First-principles data

| Formula | Space group | System | Method | Remark | Calculated minimum direct energy gap [eV] | experiment |
|---|---|---|---|---|---|---|
| BiTaO₄ (bismuth tantalum oxide) | Pnna | on the r2SCAN structure | B3LYP | - | 4.85 | BiTaO4 (P-1): band gap 2.77 eV (powder, UV-visible diffuse reflectance) |
| chalcopyrite ZnGeAs₂ | - | - | r2SCAN0 | - | 1.97 | band gap 1.16 eV (chalcopyrite) |
| Cs2NaBiCl6 | Fm-3m | - | HSE06 | - | 4.85 | - |
| Cu₃CdTi₄O₁₂ (copper cadmium titanium oxide) | Im3̄ | - | r2SCAN+U | - | 2.02 | - |
| Ba₃MgTa₂O₉ (barium magnesium tantalum oxide) | P3̄m1 | - | PBE0 | - | 5.86 | - |
| zircon-type LuVO4 | I41/amd | - | HSE06+D3 | - | 4.61 | band gap 3.8 eV (single crystal) |
| α-V₂O₅ | - | - | B3LYP | - | 4.25 | smallest direct gap 2.3 eV (powder, diffuse reflectance) |
| trigonal Te | P3121 | - | B3LYP | it relaxed far from the starting structure | 2.32 | band gap 0.33 eV (0 K) |
| SrBi₂O₆ (strontium bismuth oxide) | P3̄1m | - | r2SCANh | - | 2.85 | - |
| Ga1 S9 Sb1 Tb4 | Aea2 | - | r2SCAN+D3 | 4f levels left out | 2.64 | band gap 2.44 eV (orthorhombic) |
| chalcopyrite CdSnAs₂ | I4̄2d | - | r2SCAN0 | - | 1.09 | band gap 0.26 eV |
| hexagonal InGaO₃ | - | on the r2SCAN structure | HSE06 with spin-orbit coupling | - | 3.51 | InGaO3 (β-Ga2O3 type, C2/m): band gap 3.3 eV (approximate) |
| I5 La1 O16 V1 | P2₁/c | - | r2SCAN+D4 | - | 1.50 | - |
| CaZn2N2 | P-3m1 | on the r2SCAN structure | an optimally tuned hybrid with spin-orbit coupling | - | 1.82 | band gap 1.9 eV (crystalline CaZn2N2, powder, 300 K, optical absorption) |
| Cl1 O3 Pb1 V1 | Pnma | - | PBE0 | - | 4.29 | band gap 2.25 eV (powder, diffuse reflectance) |
| Ba3Er2P4S16 | Pbcn | - | vdW-DF-cx | 4f levels left out | 2.27 | - |